First-principles data

Within r²SCAN, Sc₂(CN₂)₃ (space group R3̄c) is found to have a pressure coefficient of the highest-frequency mode of 9.4 cm-1/GPa, a Grüneisen constant of the highest-frequency vibration of 0.30, a minimum mode Grüneisen parameter for frequencies at or above 50 cm-1 of -4.9 and a K0 of 72 GPa.
CrZrTaO₆ (space group P4₂nm) was studied in r2SCAN+U, where its pressure coefficient of the highest-frequency mode equals 4.6 cm-1/GPa, its Grüneisen constant of the highest-frequency vibration equals 1.23, its minimum mode Grüneisen parameter for frequencies at or above 50 cm-1 equals -6.4 and its K0 equals 222 GPa.
scheelite-type LuVO₄ (space group I4₁/a) was studied in r²SCAN, where its pressure coefficient of the highest-frequency mode equals 3.3 cm-1/GPa, its Grüneisen constant of the highest-frequency vibration equals 0.64, its minimum mode Grüneisen parameter for frequencies at or above 50 cm-1 equals -0.42 and its K0 equals 165 GPa. Experiment gives LuVO4 (I41/amd) a bulk modulus of 147 GPa (powder, high-pressure X-ray diffraction in methanol-ethanol).
Within r²SCAN, TbCr₄Al₈ (space group I4/mmm) is found to have a pressure coefficient of the highest-frequency mode of 5.8 cm-1/GPa, a Grüneisen constant of the highest-frequency vibration of 1.44, a minimum mode Grüneisen parameter for frequencies at or above 50 cm-1 of 1.13 and a K0 of 97 GPa.
Nb₂Co₂InSb (space group I4̄2d) was studied in r²SCAN, where its pressure coefficient of the highest-frequency mode equals 2.5 cm-1/GPa, its Grüneisen constant of the highest-frequency vibration equals 1.45, its minimum mode Grüneisen parameter for frequencies at or above 50 cm-1 equals 0.95 and its K0 equals 167 GPa.
MgIn₂Se₄ (space group R3̄m) was studied in r2SCAN+rVV10, where its pressure coefficient of the highest-frequency mode equals 4.9 cm-1/GPa, its Grüneisen constant of the highest-frequency vibration equals 0.59, its minimum mode Grüneisen parameter for frequencies at or above 50 cm-1 equals 0.5 and its K0 equals 33 GPa.
Cu2ZnSiSe4 (space group I-42m) was studied in r²SCAN, where its pressure coefficient of the highest-frequency mode equals 6.0 cm-1/GPa, its Grüneisen constant of the highest-frequency vibration equals 1.08, its minimum mode Grüneisen parameter for frequencies at or above 50 cm-1 equals -1.2 and its K0 equals 72 GPa.
BaRh₂P₂ (space group I4/mmm) was studied in r²SCAN, where its pressure coefficient of the highest-frequency mode equals 4.5 cm-1/GPa, its Grüneisen constant of the highest-frequency vibration equals 1.09, its minimum mode Grüneisen parameter for frequencies at or above 50 cm-1 equals 1.0 and its K0 equals 91 GPa.
Within r²SCAN, Ga (space group Cmcm) is found to have a pressure coefficient of the highest-frequency mode of 5.8 cm-1/GPa, a Grüneisen constant of the highest-frequency vibration of 1.89, a minimum mode Grüneisen parameter for frequencies at or above 50 cm-1 of 1.89 and a K0 of 61 GPa. In the lab, Ga (α, Cmce) shows a bulk modulus of 56.9 GPa.
Ba3Ta2O7 (space group I4/mmm) was studied in r²SCAN, where its pressure coefficient of the highest-frequency mode equals 8.2 cm-1/GPa, its Grüneisen constant of the highest-frequency vibration equals 2.17, its minimum mode Grüneisen parameter for frequencies at or above 50 cm-1 equals 0.03 and its K0 equals 147 GPa.
Ba₁₀Bi₄O₃ (space group I4/mmm) was studied in r2SCAN+rVV10, where its pressure coefficient of the highest-frequency mode equals 10.2 cm-1/GPa, its Grüneisen constant of the highest-frequency vibration equals 1.58, its minimum mode Grüneisen parameter for frequencies at or above 50 cm-1 equals 0.5 and its K0 equals 39 GPa.
breyite (CaSiO₃) (space group P1̄) was studied in r²SCAN, where its pressure coefficient of the highest-frequency mode equals 6.6 cm-1/GPa, its Grüneisen constant of the highest-frequency vibration equals 0.50, its minimum mode Grüneisen parameter for frequencies at or above 50 cm-1 equals 0.1 and its K0 equals 80 GPa. In the lab, CaSiO3 (cubic perovskite, Pm-3m) shows a bulk modulus of 232 GPa (extrapolated to zero pressure, with K' = 4.8, multiple-anvil P-V-T).
Within r²SCAN, ZrTa₂N (space group P4/nmm) is found to have a pressure coefficient of the highest-frequency mode of 3.8 cm-1/GPa, a Grüneisen constant of the highest-frequency vibration of 1.51, a minimum mode Grüneisen parameter for frequencies at or above 50 cm-1 of 0.7 and a K0 of 216 GPa.
Rb₂CaH₄ (space group I4/mmm) was studied in r²SCAN, where its pressure coefficient of the highest-frequency mode equals 82.1 cm-1/GPa, its Grüneisen constant of the highest-frequency vibration equals 1.34, its minimum mode Grüneisen parameter for frequencies at or above 50 cm-1 equals 0.03 and its K0 equals 19 GPa.
Within r²SCAN, ZnMoO₄ (space group P1̄) is found to have a pressure coefficient of the highest-frequency mode of 4.8 cm-1/GPa, a Grüneisen constant of the highest-frequency vibration of 0.33, a minimum mode Grüneisen parameter for frequencies at or above 50 cm-1 of -1.5 and a K0 of 70 GPa.
CuGa₂AsSe₂ (space group I4̄m2) was studied in r²SCAN, where its pressure coefficient of the highest-frequency mode equals 4.3 cm-1/GPa, its Grüneisen constant of the highest-frequency vibration equals 1.12, its minimum mode Grüneisen parameter for frequencies at or above 50 cm-1 equals -0.6 and its K0 equals 70 GPa.
Ga8SbAs7 (space group F-43m) was studied in r²SCAN, where its pressure coefficient of the highest-frequency mode equals 4.5 cm-1/GPa, its Grüneisen constant of the highest-frequency vibration equals 1.21, its minimum mode Grüneisen parameter for frequencies at or above 50 cm-1 equals -1.2 and its K0 equals 69 GPa.
Within r²SCAN, Mg₂AsN₃ (space group Cmc2₁) is found to have a pressure coefficient of the highest-frequency mode of 5.8 cm-1/GPa, a Grüneisen constant of the highest-frequency vibration of 0.97, a minimum mode Grüneisen parameter for frequencies at or above 50 cm-1 of 0.31 and a K0 of 140 GPa.
Within r²SCAN, K₃MnCrO₈ (space group R3m) is found to have a pressure coefficient of the highest-frequency mode of 4.1 cm-1/GPa, a Grüneisen constant of the highest-frequency vibration of 0.13, a minimum mode Grüneisen parameter for frequencies at or above 50 cm-1 of 0.09 and a K0 of 31 GPa.
TiVN2 (space group P4/mmm) was studied in r²SCAN, where its pressure coefficient of the highest-frequency mode equals 2.8 cm-1/GPa, its Grüneisen constant of the highest-frequency vibration equals 1.37, its minimum mode Grüneisen parameter for frequencies at or above 50 cm-1 equals 0.8 and its K0 equals 283 GPa.
Within r²SCAN, La4N2S3 (space group Pnnm) is found to have a pressure coefficient of the highest-frequency mode of -1.3 cm-1/GPa, a Grüneisen constant of the highest-frequency vibration of -0.11, a minimum mode Grüneisen parameter for frequencies at or above 50 cm-1 of -3.4 and a K0 of 44 GPa.
Within r²SCAN, A15 V3Ga (space group Pm-3n) (remark: In frozen waves, with the same functional and other k-points, the mode nearest to the one at 209 cm⁻¹ lies at 198, so that frequency is doubtful) is found to have a pressure coefficient of the highest-frequency mode of 2.0 cm-1/GPa, a Grüneisen constant of the highest-frequency vibration of 0.97, a minimum mode Grüneisen parameter for frequencies at or above 50 cm-1 of 0.72 and a K0 of 136 GPa.
Within r²SCAN, Zn3P2S8 (space group P-4n2) is found to have a pressure coefficient of the highest-frequency mode of 5.0 cm-1/GPa, a Grüneisen constant of the highest-frequency vibration of 0.32, a minimum mode Grüneisen parameter for frequencies at or above 50 cm-1 of -0.2 and a K0 of 40 GPa.
Within r2SCAN+U, SrFe3(P2O7)2 (space group P21/c) is found to have a pressure coefficient of the highest-frequency mode of 5.8 cm-1/GPa, a Grüneisen constant of the highest-frequency vibration of 0.45, a minimum mode Grüneisen parameter for frequencies at or above 50 cm-1 of 0.18 and a K0 of 94 GPa.
Within r²SCAN, SiC (space group P63mc) is found to have a pressure coefficient of the highest-frequency mode of 4.6 cm-1/GPa, a Grüneisen constant of the highest-frequency vibration of 1.07, a minimum mode Grüneisen parameter for frequencies at or above 50 cm-1 of -0.04 and a K0 of 228 GPa. In the lab, SiC (cubic, F-43m) shows a bulk modulus of 225 GPa.
Sr₃(BO₃)₂ (space group R3̄c) was studied in r²SCAN, where its pressure coefficient of the highest-frequency mode equals 3.9 cm-1/GPa, its Grüneisen constant of the highest-frequency vibration equals 0.22, its minimum mode Grüneisen parameter for frequencies at or above 50 cm-1 equals -0.25 and its K0 equals 70 GPa.
Within r²SCAN, CrB-type VB (space group Cmcm) is found to have a pressure coefficient of the highest-frequency mode of 3.9 cm-1/GPa, a Grüneisen constant of the highest-frequency vibration of 1.42, a minimum mode Grüneisen parameter for frequencies at or above 50 cm-1 of 1.24 and a K0 of 286 GPa.
Within r2SCAN+rVV10, Li(O₂)₄ (space group P2/m) is found to have a pressure coefficient of the highest-frequency mode of -0.1 cm-1/GPa, a Grüneisen constant of the highest-frequency vibration of 0.00, a minimum mode Grüneisen parameter for frequencies at or above 50 cm-1 of -0.04 and a K0 of 20 GPa.
BiRuO₄ (space group P2₁/c) was studied in r²SCAN, where its pressure coefficient of the highest-frequency mode equals 5.4 cm-1/GPa, its Grüneisen constant of the highest-frequency vibration equals 1.05, its minimum mode Grüneisen parameter for frequencies at or above 50 cm-1 equals -0.27 and its K0 equals 140 GPa.
TaS₂ (space group P6₃/mmc) was studied in r2SCAN+rVV10, where its pressure coefficient of the highest-frequency mode equals 5.7 cm-1/GPa, its Grüneisen constant of the highest-frequency vibration equals 0.42, its minimum mode Grüneisen parameter for frequencies at or above 50 cm-1 equals -0.04 and its K0 equals 29 GPa.
Within r²SCAN, CuZrF₆ (space group P1̄) is found to have a pressure coefficient of the highest-frequency mode of -13.0 cm-1/GPa, a Grüneisen constant of the highest-frequency vibration of -0.19, a minimum mode Grüneisen parameter for frequencies at or above 50 cm-1 of -1.1 and a K0 of 9.5 GPa.
Within r²SCAN, Hf3TiO8 (space group P-1) is found to have a pressure coefficient of the highest-frequency mode of 2.7 cm-1/GPa, a Grüneisen constant of the highest-frequency vibration of 0.60 and a K0 of 176 GPa.